Simulation summary

| Formula | Symmetry | Case | Method | Volume per atom [Å³ per atom] | experiment |
|---|---|---|---|---|---|
| Li3Co5O10 | C2/m | - | r2SCAN | 9 | - |
| MoKOF2 | P4/mmm | - | r2SCAN | 14 | - |
| BeNa2B2O5 | C2/c | - | PBE | 11 | volume = 10.51 Å³/atom (293 K, diffraction) |
| NaCl-type terbium monoantimonide | - | - | PBE | 30 | volume = 29.36 Å³/atom (diffraction) |
| bismuth(III) bromide | Imma | - | PBE | 53 | BiBr3 (C2/m): volume = 36.37 Å³/atom (diffraction) |
| V2PdHgS4 | C2/m | spin polarisation off | r2SCAN | 18 | - |
| Cu2MgCaAs2 | P4/nmm | - | HSE06 | 18 | - |
| Al3VZr2Hf | P-6m2 | - | r2SCAN | 18 | - |
| PdNbP8 | P-1 | - | r2SCAN | 17 | - |
| Bi2CaSe2S2 | R-3m | - | r2SCAN | 28 | - |
| Sc3Cl4 | P2_1/m | - | r2SCAN | 25 | - |
| WV2Br12 | P-31m | - | r2SCAN+U+rVV10 | 28 | - |